Calculated properties

Ti3Mn intermetallic (space group Immm) by HSE06 -> DOS within ~0.2 eV of EF 0.445 states/eV per atom, mean Fermi velocity ⟨vF⟩ 4.218 10⁵ m/s
Ca3Zn intermetallic (space group P-6m2) by PBEsol -> incompressibility 21 GPa
In2GeTe (space group I-42d), ε_biax = -1.6% in the (001) plane by vdW-DF-cx -> atomic volume 32.8 A^3/atom
Li2B2ZrO6 (space group R-3m) by optB88-vdW -> atomic volume 11.2 A^3/atom
Ra3SrSe4 (radium strontium selenide) (space group Cmmm) by r²SCAN (remark: doubtful) -> harmonic mean of the directional hole effective masses 0.514 m_0
cubic zirconium trialuminide, under 6 GPa pressure by r²SCAN (remark: without LO-TO splitting) -> highest phonon wavenumber at q = 0 (without LO–TO splitting) 362 1/cm
RuPd2NiGe2 (space group P-4m2), +1.5% uniaxial strain along [001] by LDA -> DOS within ~0.2 eV of EF 0.783 states/eV per atom
Mn2FeAl3 intermetallic (space group P4/mmm) by PBEsol+SOC -> DOS within ~0.2 eV of EF 0.757 states/eV per atom, highest spin moment of any atom 2.031 μ_B, largest orbital moment magnitude on any atom 0.031 μ_B
stannite Cu2ZnSiTe4, ε_biax = +1.2% in the (100) plane by r²SCAN -> lowest zone-center optical phonon frequency (negative if imaginary) 57.73 1/cm
Mo3W2Ru intermetallic (space group P4/mmm) by PBEsol -> calculated bandgap energy 0.00 eV
AgBiOSe (space group P4/nmm), ε_biax = -3% in the (110) plane by SevenNet-l3i5+D3(BJ) (machine-learned potential) -> lowest zone-center optical phonon frequency (negative if imaginary) 35.77 1/cm
Rb4KAgTe2H2 (space group I4/mmm) by vdW-DF2 -> speed of sound (shear waves, polycrystal) 1.638 km s⁻¹, θD from elastic constants 167.4 K
LaTi2Ni intermetallic (space group P4/mmm) by HSE06 -> lowest zone-center optical phonon frequency (negative if imaginary) -30.83 1/cm
Ta5Pd2 intermetallic (space group I4/mmm) by MACE-MPA-0 (machine-learned potential) -> formation enthalpy -0.24 eV atom⁻¹
Ta3W2Mo intermetallic (space group Cmmm) by r²SCAN+SOC -> atomic volume 16.8 A^3/atom
WVTe4 (tungsten vanadium telluride) (space group R3m) by rVV10 -> formation enthalpy -0.10 eV atom⁻¹
TiMoS3Se (space group P3m1), ε_[11-20] = +0.75%, uniaxial by r²SCAN+D3(BJ) -> lattice parameter a 3.281 Å, unit-cell edge length c 12.27 Å, ρ 4.607 g/cm^3, average nearest-neighbor distance 2.434 Å, minimum first-shell coordination distance d_min of Ti 2.416 Å, d_max from Ti to its first coordination shell 2.426 Å
Zr3Pt2NiGa3 intermetallic (space group P-62m) by r²SCAN -> ρ 10.16 g/cm^3, average nearest-neighbor distance 2.630 Å, lattice parameter a 7.065 Å, unit-cell edge length c 3.523 Å, average distance from the Zr site to its 13 nearest neighbors 3.014 Å
YLuGe2O7 (space group C2) by r²SCAN+D3(BJ) -> long-wavelength refractive index n∞ averaged over polarisation directions 1.823
LiRhIn2 intermetallic (space group Fm-3m) by PBEsol+DMFT -> largest persistent d-electron local moment in the paramagnet 0.029 μ_B, largest instantaneous d-shell magnetic moment 1.103 μ_B, mass enhancement m*/m 1.055
W5Ru intermetallic (space group Cmmm) by PBEsol (remark: without LO-TO splitting) -> highest phonon wavenumber at q = 0 (without LO–TO splitting) 214 1/cm
Ca2GdO3 (calcium gadolinium oxide) (space group P-3m1) by r²SCAN (remark: not the ground state; without LO-TO splitting) -> highest phonon wavenumber at q = 0 (without LO–TO splitting) 455 1/cm
monoclinic tungsten trioxide (space group P21/c) by r²SCAN (remark: doubtful: it includes the strain energy of another functional's geometry) -> formation enthalpy -2.31 eV atom⁻¹ [expt.: formation enthalpy -200 kcal/mol]
EuLiSF (space group P4/nmm) by PBEsol (remark: without LO-TO splitting) -> highest phonon wavenumber at q = 0 (without LO–TO splitting) 449 1/cm
tantalum diboride (space group Pmmn) by HSE06 -> θD from elastic constants 594.3 K [expt.: TaB2 (P6/mmm): Debye temperature 545 K]
ordered Cd0.4Zn0.6S0.4Te0.6 (space group R3m), under 0.5 GPa pressure by r²SCAN -> lowest zone-center optical phonon frequency (negative if imaginary) 24.66 1/cm
PtS2Cl2 (space group C2/m) by HSE06+D3 -> lowest zone-center optical phonon frequency (negative if imaginary) 99.00 1/cm
M'-YTaO4 (space group P2/c) by r²SCAN -> ρ 7.531 g/cm^3, average nearest-neighbor distance 1.974 Å, lattice parameter a 5.115 Å, lattice parameter b 5.460 Å, unit-cell edge length c 5.305 Å, lattice angle β of the conventional cell 96.47 deg [expt.: a = 5.109, c = 5.296 Å (powder, synchrotron X-ray diffraction, on the paper's own axes); YTaO4 (M' monoclinic, P2/c): density 7.55 g/cm³ (lightly doped phosphor)]
Ti2C (space group P-3m1) by HSE06 -> atomic volume 13.1 A^3/atom
tantalum diphosphide (space group P-1) by PBEsol -> θD from elastic constants 492.4 K
WNiGa intermetallic (space group P-62m) by PBEsol -> formation enthalpy 0.06 eV atom⁻¹
Pb4SnSTe4 (space group R3m) by LDA (remark: doubtful: the gap is so narrow that the bands may be inverted) -> electron effective mass m* 0.11 m_0